We ran PBEsol on Tl₄AsF (space group #166) (+2% uniaxial strain along [11-20]) and found that its lattice constant c is 18.40 Å, its mass density is 9.895 g cm⁻³, its avg. NN distance rNN is 2.688 Å, its shortest center-to-vertex distance in the Tl coordination polyhedron is 2.469 Å and its d_max from Tl to its first coordination shell is 3.150 Å.

We ran PBE on the zinc cadmium tungsten oxide ZnCdW₂O₈ (space group #3) (+1.6% uniaxial strain along [100]) and found that its energy difference ΔE with respect to the unstrained lattice is 1.096 meV per atom and its uniaxial stress (tension positive) is 1.981 GPa.

When PtNiGeSi (space group #6) is calculated with SCAN (remark: doubtful: it includes the strain energy of another functional's geometry), the heat of formation is -0.43 eV/atom.

We ran HSE06 on metacinnabar (HgS) and found that its computed Eg^dir is 0.377 eV. In the lab, HgS (F-43m) shows an optical gap of 0.54 eV (film, absorption edge from transmission and reflection).